* tetragonal InMg2SrGe (I4mm), (100) surface, 9.1 Å film: HSE06 (remark: doubtful) work function 3.35 eV
* ThIrBi (F-43m), (110) surface, 7.2 Å film: HISS (remark: doubtful: the k-points may have missed a band edge, or a crossing of bands) CBM depth below vacuum 3.60 eV
* orthorhombic FeB (Cmcm): r²SCAN DOS within ~0.4 eV of EF 0.481 states/eV per atom, spin polarization near EF -48.02 %, largest local magnetic moment (spin contribution) 2.038 μB; vs lab value: FeB (Pnma): ordered moment 1.1 μB (for Fe, 4 K, magnetisation)
* MgTi4O8 (I-4m2), neutral Mg-on-Ti antisite, 26-atom cell: r²SCAN average outward breathing displacement of the defect's nearest neighbours 0.066 Å, largest displacement of a host atom 0.114 Å
* cubic Pd12W (Im-3), (001) surface, 11.0 Å film: HSE06 DOS within ~0.2 eV of EF 0.466 states/eV per atom
* orthorhombic Ti6O (Cmmm), (010) surface, 4.1 Å film: WC (remark: doubtful: it includes the strain energy of another functional's geometry) surface energy per unit area 2.78 J/m²
* monoclinic Sn2PtLa2 (C2/m): r2SCAN+rVV10 (remark: doubtful: it includes the strain energy of another functional's geometry) formation energy -1.06 eV per atom
* orthorhombic CuPtLa2Mg4 (Amm2), (010) surface, 6.5 Å film: r²SCAN average nearest-neighbor distance 2.757 Å, distance between the top and bottom atomic planes of the slab 4.407 Å, shortest interatomic distance 2.659 Å
* monoclinic VLiSi2O6 (C2/c), (001) surface, 9.9 Å film: MVS E_vac − E_VBM 5.18 eV
* monoclinic Ga2MnS2Se2 (C2), Zn_Ga (site 1 of 2), 1 in 10: PBEsol+DMFT maximum long-time d-shell magnetic moment in the paramagnetic phase 4.760 μB, instantaneous d-shell moment (maximum over sites) 4.786 μB
* orthorhombic Ti2As (Pnma): r²SCAN DOS within ~0.4 eV of EF 0.778 states/eV per atom
* rhombohedral NbZnF6 (R-3), (11-20) surface, 10.5 Å film: MVS E_vac − E_VBM 4.07 eV